Computed values

| Crystal | Symmetry | System | Theory | Remark | Result | measured |
|---|---|---|---|---|---|---|
| In2Al5P3Sb4 | R3m | - | SevenNet-0 (machine-learned potential) | - | elastic constant C44 15.65 GPa; Voigt-Reuss-Hill Poisson ratio ν_VRH 0.335; hardness (Vickers, empirical estimate) 2.938 GPa; longitudinal wave speed cL in a polycrystal 4.390 km/s; aggregate shear-wave velocity VS 2.188 km/s; elastic-constant Debye temperature TD 241.9 K | - |
| Zr3ZnPtNiAl3 | P-6 | - | r2SCAN | - | E_form -0.80 eV/atom | - |
| ZnPtNi2N | P4/mmm | - | MACE-MPA-0 (machine-learned potential) | - | E_form -0.01 eV/atom | - |
| LaLuCu2O2Se2 | P4mm | - | SevenNet-0 (machine-learned potential) | - | bulk elastic modulus 82 GPa | - |
| Ta2WSiC4 | P3m1 | -0.8% biaxial strain parallel to (0001) | HSEsol | - | density of states within about 0.2 eV of the Fermi energy 0.341 states/eV per atom; strain energy 1.731 meV per atom; average in-plane stress (tensile positive) -2.886 GPa | - |
| In2AlBN4 | I-4 | [110] axis strained uniaxially by +2% | PET-OMat-S (machine-learned potential) | - | strain energy 3.587 meV per atom; stress along the uniaxial loading direction (positive for tension) 4.841 GPa | - |
| Cu2ZnSiS2Se2 | Fmm2 | - | r2SCAN | - | electron band mass 0.19 mₑ | - |
| cubic Hf3N4 | I-43d | - | HSE06 | - | calculated smallest direct gap 1.946 eV | band gap 1.8 eV (at an unstated temperature, by x-ray absorption and emission) |
| bismuth oxysulfide | P-3m1 | - | PBEsol | - | lowest ω_opt(Γ) (< 0 if imaginary) 70.79 cm⁻¹ | - |
| B4PAsSb2 | Pmm2 | at 4 GPa | PET-MAD-S 1.6 (machine-learned potential) | without LO-TO splitting | top zone-centre optical mode 758 cm⁻¹ | - |
| MnRhPtAl | F-43m | - | r2SCAN | without LO-TO splitting | top zone-centre optical mode 282 cm⁻¹ | - |
| magnesium indium selenide | I-42m | +0.8% biaxial strain parallel to (110) | WC | without LO-TO splitting | top zone-centre optical mode 282 cm⁻¹ | - |
| NbNiSi | Imma | - | SCAN | - | atomic volume 12.9 Å^3/atom | - |
| Mg2RuH6 | Fm-3m | - | PBEsol | - | εs 17.1 | - |
| CoRhFeGa | Pmmm | - | HISS | - | atomic volume 13.0 Å^3/atom | - |
| Au5Ge | C2/m | - | WC | doubtful: it includes the strain energy of another functional's geometry | E_form 0.03 eV/atom | - |
| Mn2GeSe4 | Cmmm | - | r2SCAN | not the ground state | density of states within about 0.2 eV of the Fermi energy 0.204 states/eV per atom; maximum atom-resolved spin moment 4.365 μB | - |
| Cd2HgZnSe4 | Cm | -0.8% biaxial strain in the (001) plane | HSE06 | - | calculated smallest direct gap 1.096 eV; strain energy 0.739 meV per atom; average in-plane stress (tensile positive) -0.539 GPa | - |
| BaHfV2O8 | P-3m1 | +2% biaxial strain in the (10-10) plane | optB88-vdW+U | - | calculated smallest direct gap 3.292 eV | - |
| MnCo2Zn4 | R-3m | - | MACE-MPA-0 (machine-learned potential) | - | bulk elastic modulus 113 GPa | - |
| MnFeNi | Imm2 | - | PBEsol | doubtful | cell length a 2.449 Å; unit-cell edge length b 3.495 Å; cell parameter along the c axis 7.407 Å; mass density 8.879 g/cm3; average distance from each atom to its closest neighbor 2.449 Å | - |
| YZnAsO | R-3m | - | r²SCAN0 | - | calculated smallest direct gap 2.413 eV | YZnAsO (P4/nmm): band gap 1.9 eV (optical) |
| YNiAg | Cmcm | - | PET-OMat-S (machine-learned potential) | - | G_Hill 31.91 GPa; Young's modulus (Voigt–Reuss–Hill average) 85.26 GPa; Voigt-Reuss-Hill Poisson ratio ν_VRH 0.336; longitudinal wave speed cL in a polycrystal 4.160 km/s; aggregate shear-wave velocity VS 2.069 km/s; elastic-constant Debye temperature TD 259.2 K | - |
| SnZnSe2 | R3m | at 1 GPa | vdW-DF2 | without LO-TO splitting | top zone-centre optical mode 213 cm⁻¹ | - |